{"compound": "La₂CaSnO₆", "space_group": "R3̄", "method": "DFT (PBE)", "E_form [eV atom⁻¹]": -2.8}
{"compound": "Sr2MnS4", "space_group": "I4/mmm", "system": "+2.4% biaxial strain in the (001) plane", "method": "DFT (PBEsol)", "out-of-plane strain normal to (001) [%]": -1.613}
{"compound": "BYNO", "space_group": "Fm3̄m", "system": "+0.75% uniaxial strain parallel to [111]", "method": "HSE06@PBE", "theoretical band gap [eV]": 4.8, "experiment": "unstrained Ba2YNbO6 (Fm-3m): band gap 3.8 eV (powder, diffuse reflectance)"}
{"compound": "RuNbO₄", "space_group": "Cmmm", "method": "DFT-LDA", "DOS within ~0.2 eV of EF [states/eV per atom]": 0.675, "spin polarization near the Fermi level [%]": -35.81, "highest spin moment of any atom [μB]": 0.608}
{"compound": "Ga4As3Sb", "space_group": "Amm2", "method": "WC", "volume [A^3/atom]": 25}
{"compound": "HfS2", "system": "sheet, -1.5% biaxial strain in its plane", "method": "HSE06@PBE", "theoretical minimum direct band gap [eV]": 3.145}
{"compound": "Ti₂Sn₃O₁₀", "space_group": "Cmm2", "method": "HSE06 hybrid DFT", "theoretical minimum direct band gap [eV]": 3.466}
{"compound": "TaSiC₂", "space_group": "P3m1", "system": "-3% uniaxial strain parallel to [112̄0]", "method": "DFT-LDA", "DOS within ~0.4 eV of EF [states/eV per atom]": 0.358, "energy relative to the unstrained structure [meV/atom]": 11.91, "stress along the uniaxial loading direction (positive for tension) [GPa]": -10.70}
{"compound": "Cu3Se2", "space_group": "P-421m", "method": "DFT (PBEsol)", "volume [A^3/atom]": 17, "experiment": "volume 17.56 Å³/atom (diffraction)"}
{"compound": "Cu₃Mg₂CdSb₄", "space_group": "P4̄2m", "method": "PET-OMat-S (machine-learned potential)", "lowest optical phonon frequency at Γ (imaginary shown as negative) [1/cm]": -27.18}
{"compound": "K8LiAlP4", "space_group": "C2/m", "system": "+0.5% biaxial strain in the (010) plane", "method": "DFT (PBE)", "energy relative to the unstrained structure [meV/atom]": 0.123, "direction-averaged in-plane stress σip (positive for tension) [GPa]": 0.145}
{"compound": "W₂Mn₃Si", "space_group": "P6₃/mmc", "system": "AFM, alternating (0001) planes", "method": "AM05", "volume [A^3/atom]": 12}